Simulation summary

Task: estimate the r²SCAN result for LaAl6 (P42/mnm).
Answer: E_f -0.24 eV/atom

Task: estimate the DFT code (r2SCAN) result for CdTe, doped with 10^16.8 cm⁻³ P, grown at 480 °C with anion share 0.3.
Answer: common logarithm of the number of holes per cubic centimeter 16.77, log₁₀ solid solubility (cm⁻³) 18.57 and chemical-potential supersaturation -0.511 eV

Q: What does r2SCAN+rVV10 give for Cd₂F₂S (P3̄m1, trigonal)?
A: The atomic volume is 15.8 Å3/atom.

Q: What does r2SCAN+rVV10 give for BiBO3 (Cc)?
A: The atomic volume is 12.6 Å3/atom.
Experiment gives BiBO3 (P21/c) a volume of 13.07 Å³/atom (diffraction).

Q: What does HSE give for Rb₃SbTe₄ (R3c, rhombohedral)?
A: The computed Eg is 1.28 eV.

Q: What does r²SCAN give for Au2Pb (Pbcn)?
A: The E_f is -0.06 eV/atom.
In experiments on Au2Pb (Fd-3m), the formation enthalpy is -9.3 kJ/mol (298 K, drop solution calorimetry in liquid lead).

Task: estimate the DFT code (PBEsol) result for Si: silicon with 3 O added and 1 Si removed, structure 7234ec.
Answer: relative energy (starting structure = 0) -0.59 eV

Task: estimate the GGA-PBE result for MnP-type PW (Pnma, orthorhombic).
Answer: total magnetic moment per atom 0.00 Bohr magnetons per atom

Task: estimate the HSE06 with charged-cell correction result for the 4H polytype of SiC containing 10^20 Al dopant atoms/cm³ after 2200 °C growth in a 10^−1 bar hydrogen ambient with anion share 1 followed by annealing at 1200 °C (remark: hydrogen from H2 or its compound with the anion, whichever gives it the lower chemical potential).
Answer: acceptor energy level 0.213 eV

Q: What does VASP (PBE, k-mesh) give for OV⁰ in 3C-SiC with back Ge+Ge at (+2, +2, +2)% strain?
A: The ZPL position is 0.8860 eV, the total Huang–Rhys factor S is 0.999 and the Stark dipole moment along z is -1.25 D.

Q: What does GGA-PBEsol give for FePrSi (P4/nmm, tetragonal)?
A: The mass density is 6.64 g/cm3 and the density of states at the Fermi energy is 0.90 per eV per atom.

Task: estimate the GGA-PBE result for the (0001) CdI2-type Te₂Zr surface.
Answer: electron work function 4.89 eV

Task: estimate the r²SCAN result for BaMo3B3 (Pm-3n).
Answer: mass density 6.65 g/cm3, E_hull (compound itself excluded from the hull) 804 meV per atom, cohesive energy Ec 5.00 eV/atom and density of states at the Fermi energy 0.85 per eV per atom

Task: estimate the r²SCAN result for NiPd₆V (Pm, monoclinic).
Answer: total magnetic moment per atom 0.04 Bohr magnetons per atom

Task: estimate the r²SCAN result for NpOSb (P4/nmm, tetragonal).
Answer: E_f -2.18 eV/atom

Q: What does r²SCAN give for cation-ordered wurtzite N₄WZn₃?
A: The atomic volume is 12.2 Å3/atom.

Q: What does VASP (PBEsol) give for Al-doped Si with a dopant concentration of 4×10¹⁴/cm³ and +0.15% strain?
A: The binding energy Eb is 43.8 meV and the rms radial extent is 2.59 nm.

Task: estimate the r2SCAN+rVV10 result for KTe₂Y (R3̄m, rhombohedral).
Answer: atomic volume 35.0 Å3/atom

Q: What does a learned potential, on a structure that the potential relaxed and DFT didn't give for Ca₂Pt (Pnma, orthorhombic)?
A: The volume after relaxation with a machine-learning interatomic potential instead of DFT is 31.58 Å3/atom, the formation energy from a machine-learning potential on its own relaxed structure without DFT relaxation is -0.510 eV/atom and the MLIP energy above competing phases (MLIP-relaxed structure, no DFT relaxation) is 161 meV per atom.

Q: What does our DFT code (PBE, 216 sites) and PyCCE give for the NV⁻ defect in diamond containing 0.55% carbon-13 and strained by (+0.5, +0.5, 0)%?
A: The number of nuclear memory qubits per defect is 0.194, the T2* (Ramsey) is 3.59 µs and the spin-echo decoherence time T2 is 1.79 ms.

Q: What does r2SCAN+rVV10 give for spinel CdSc₂Se₄?
A: The mass density is 4.86 g/cm3, the E_hull (compound itself excluded from the hull) is -3 meV per atom and the cohesive energy Ec is 4.56 eV/atom.

Task: estimate the r²SCAN result for Ti2CuCd (P4mm).
Answer: E_f -0.09 eV/atom

Task: estimate the r²SCAN result for Ce₂Na₃Th (P3̄m1, trigonal).
Answer: mass density 4.68 g/cm3, E_hull (compound itself excluded from the hull) 91 meV per atom, cohesive energy Ec 2.76 eV/atom and density of states at the Fermi energy 1.14 per eV per atom

Task: estimate the PBE bands corrected to HSE06 with PBE electron-phonon scattering, in energy-diffusion and device equations result for 10 µm of 3C-SiC, doped to 5e15 cm⁻³.
Answer: VBR 751 V

Task: estimate the GGA-PBE result for the (0001) GeMg₂Pt₃ surface (R3̄m, rhombohedral).
Answer: PBE adsorption energy E_ads of H -0.21 eV, CH₃ adsorption energy (PBE) 0.83 eV and atomic hydrogen adsorption energy minus CH₃ adsorption energy calculated with the PBE functional -1.04 eV

Q: What does HSE give for Al₃LiO₉Ti₂ (P3, trigonal)?
A: The computed Eg is 4.98 eV.

Q: What does HSE06, with the vacuum from r2SCAN+rVV10 give for the (101̄1) CdO₆Sb₂ surface (P3̄1m, trigonal)?
A: The HSE06 depth of the valence band maximum below the vacuum level is 9.03 eV and the HSE06 electron affinity of the most stable surface is 5.78 eV.

Q: What does GGA-PBEsol give for ⅔ CH3 + ⅓ SiH3 on Si(111) at −3% strain (remark: counted from the hydrogen-terminated face)?
A: The induced surface stress is -0.691 N/m.

Q: What does r²SCAN give for marcasite-type OsP₂?
A: The mass density is 9.44 g/cm3, the E_hull (compound itself excluded from the hull) is -129 meV per atom and the cohesive energy Ec is 5.57 eV/atom.
Experiment gives it a density of 9.531 g/cm³ (300 K).

Task: estimate the VASP (PBE) result for Au deposited at 375 K and 2 ML/s on Pd(100) under +2% strain.
Answer: terrace diffusion barrier 0.644 eV, step-edge descent barrier 0.518 eV, base-10 logarithm of the areal density of islands in cm⁻² 12.93, exposed seed area fraction after 1 ML of deposition 5.51 % and atoms incorporated in the seed via site exchange 0.4 %

Q: What does PBE-D3(BJ) give for ATS-structured GeO₂ at a temperature of 305 K and a pressure of 8 bar?
A: The energy relative to quartz is 13.8 kJ/mol per T.

Task: estimate the r2SCAN+rVV10 result for cubic Cl₆Cs₂NaSb.
Answer: total magnetic moment per atom 0.00 Bohr magnetons per atom